DFT results

rhombohedral Cu5S4Se (R3m) | DFT (PBE) | atomic volume 18.3 Å³ per atom
TiNbSi4 (Amm2) | MS2 (remark: doubtful: it includes the strain energy of another functional's geometry) | formation enthalpy -0.35 eV atom⁻¹
rhombohedral SrCaPt3O8 (R3m) | SevenNet-0 (machine-learned potential) | second-order elastic constant C44 33.67 GPa | Poisson's ratio (Voigt–Reuss–Hill average) 0.357 | longitudinal wave velocity of the polycrystalline aggregate 4.803 km s⁻¹ | S-wave velocity of the polycrystalline material 2.266 km s⁻¹ | Debye temperature from elastic constants 313.6 K
rhombohedral Sb2Se2Te (R-3m), +2% equibiaxial strain in (0001) | DFT-LDA (remark: doubtful: the gap is so narrow that the bands may be crossed or inverted) | theoretical energy band gap 0.03 eV
cubic NbN (Fm-3m) | DFT (PBE) | atomic volume 10.8 Å³ per atom; vs lab value: volume = 10.57 Å³/atom (diffraction)
HgZnS2 (P3m1), -3% biaxial strain in the (0001) plane | DFT-LDA | theoretical energy band gap 0.00 eV
CsBa2PI2 (P-6m2) | GW (G0W0@LDA) | theoretical energy band gap 2.04 eV
monoclinic W3Ti4MoSi8 (Pm), -0.8% equibiaxial strain in (010) | r2SCAN meta-GGA | longest W bond length in the first coordination shell 2.612 Å | out-of-plane strain normal to (010) 0.822 %
AuCu3-type LuGa3 | BLYP (remark: without LO-TO splitting) | ω_max(Γ) 156 cm-1
orthorhombic Ti2VMn2Zn3 (Amm2), +1% equibiaxial strain in (001) | revPBE (remark: doubtful) | near-Fermi-level density of states (DOS, window half-width ≈ 0.2 eV) 0.720 states/eV per atom | spin polarization ratio near the Fermi energy 15.27 % | largest on-site spin moment 2.416 μB
rhombohedral Cd4HgTe5 (R3m) | PET-MAD-S 1.6 (machine-learned potential) | shear modulus (VRH average) 8.79 GPa | polycrystalline Young's modulus (Hill) 24.46 GPa | second-order elastic constant C11 53.40 GPa | second-order elastic constant C12 31.10 GPa | second-order elastic constant C13 27.04 GPa | second-order elastic constant C33 58.49 GPa
trigonal CdSe (P3121), same cell size and shape as HgSe | DFT (PBEsol) | theoretical energy band gap 0.00 eV; vs lab value: unstrained CdSe (phase not stated): band gap = 1.82 eV (77 K)
B1 YS | DFT-LDA | atomic volume 19.7 Å³ per atom; vs lab value: volume = 20.65 Å³/atom (diffraction)
orthorhombic GeSi7 (Pmm2), shear strain of +3% between the [100] and [010] directions | AM05 | frequency of the lowest Γ-point optical mode (negative values denote imaginary frequencies) 104.2 cm-1
monoclinic Nb2Mo4IrPt (Pm), under uniaxial strain of +0.8% in the [010] direction | r2SCAN meta-GGA | theoretical energy band gap 0.00 eV
rhombohedral Bi8Te9 (R-3m) | PBE+D3(BJ) | atomic volume 33.7 Å³ per atom; vs lab value: volume = 34.02 Å³/atom (diffraction)
rocksalt TaC, under uniaxial strain of +1.5% in the [001] direction | DFT (PBE) | frequency of the lowest Γ-point optical mode (negative values denote imaginary frequencies) 501.1 cm-1
monoclinic Ni3Cu4 (C2/m), under uniaxial strain of +0.5% in the [010] direction | MEAM (force field) | atomic volume 11.4 Å³ per atom
orthorhombic Rb2CoSe2 (Ibam), same cell size and shape as Cs2CoSe2 | DFT (PBEsol) | magnetic moment per atom 0.60 μB per atom
monoclinic CSi3O8 (C2/m) | r2SCAN meta-GGA | average distance from the C site to its 6 nearest neighbors 1.698 Å
GeSi5 (C2/m), -4.5% uniaxial strain along [010] | r2SCAN0 | theoretical energy band gap 1.09 eV
trigonal TiSiC2 (P3m1), -1.2% equibiaxial strain in (0001) | PET-OMAD-S (machine-learned potential) | strain energy per atom 3.298 meV/atom | ⟨σ∥⟩ (tension positive) -3.813 GPa
C14 Laves phase TiFe2 (P63/mmc), -3% equibiaxial strain in (0001) | EAM (force field) | atomic volume 12.8 Å³ per atom; vs lab value: unstrained TiFe2 (P63/mmc): volume = 12.89 Å³/atom (diffraction)
Co2ReGa (Fm-3m) | DFT (PBEsol) | atomic volume 12.2 Å³ per atom